Simulation summary

AlGaP$_{2}$ in P3m1 by PBE+D4 => direction-averaged hole mass m$_{h}$ (harmonic mean) 0.317 m_e
Ca$_{2}$AgIn in Amm2 by PBEsol => volumetric mass density 4.575 g/cc, mean distance to the closest neighbouring atom 3.042 Å, unit cell dimension a 4.882 Å, lattice constant b 3.887 Å, cell parameter along the c axis 11.58 Å, mean distance d$_{avg}$ of the 9 nearest atoms from the In site 3.161 Å
MoN in P6$_{3}$/mmc, biaxially strained by +0.8% in the (10$\bar{1}$0) plane by PBE => atomic volume 10 Å³ per atom [experiment: unstrained MoN (P63mc): volume = 10.01 Å³/atom (diffraction)]
niccolite (NiAs) by PBE => electronic DOS in a window of about ±0.2 eV centered on the Fermi energy 0.587 states/eV per atom, average Fermi velocity 5.587 10⁵ m/s
Co$_{2}$Ge in Pnma by PBEsol => net magnetic moment μ 0.3 μB per atom
LiAu2H6 in P321 by revPBE (remark: doubtful: it includes the strain energy of another functional's geometry) => ΔE$_{f}$ 0.2 eV/atom
SiSn in Imm2 by r2SCAN => atomic volume 27 Å³ per atom
zinc-blende SnC in F-43m by LDA => Vickers hardness H$_{V}$ from an empirical formula 15.89 GPa, polycrystalline longitudinal elastic wave velocity v$_{l}$ 6.330 km s⁻¹, speed of sound (shear waves, polycrystal) 3.843 km s⁻¹, θ$_{D}$^el 510.0 K
Sr$_{3}$Hf$_{2}$O$_{7}$ in I4/mmm, using the Sr$_{3}$Ti$_{2}$O$_{7}$ cell parameters by HSE06 => calculated smallest valence-to-conduction band gap at the same k-point 5.621 eV
Sr$_{4}$PdPb in Pmn2$_{1}$, -1.2% axial strain in the [010] direction by PBE => electronic DOS in a window of about ±0.4 eV centered on the Fermi energy 0.596 states/eV per atom, ΔE vs. the undeformed cell 0.399 meV per atom, axial stress under uniaxial loading (tensile positive) -0.296 GPa
Sc3GaN4 in Cmmm by WC => calculated smallest valence-to-conduction band gap at the same k-point 0.479 eV
hexagonal LaCl3 in P63/m, +1.2% biaxial strain in the (0001) plane by PBE (remark: without LO-TO splitting) => maximum zone-center phonon frequency (no LO-TO splitting) 237 1/cm [experiment: unstrained LaCl3 (P63/m): highest zone-centre phonon = 217 cm⁻¹ (Raman scattering)]
K$_{3}$NbO$_{8}$ in I$\bar{4}$2m by HSE06@PBE => calculated smallest valence-to-conduction band gap at the same k-point 5.228 eV
Sr2ZrRuO6 in C2/m, -1.6% uniaxial strain along [001] by PBE => maximum first-shell bond length around oxygen 2.092 Å, mean lateral strain ε$_{lat}$ 0.542 %
SiS2 in P21/c, +1.5% biaxial strain in the (100) plane by PBE+D3(BJ) => lowest Γ-point phonon frequency excluding acoustic modes (imaginary reported as negative) 79.94 1/cm
ScTiO$_{3}$ in R$\bar{3}$c by PBEsol => lowest Γ-point phonon frequency excluding acoustic modes (imaginary reported as negative) -243.3 1/cm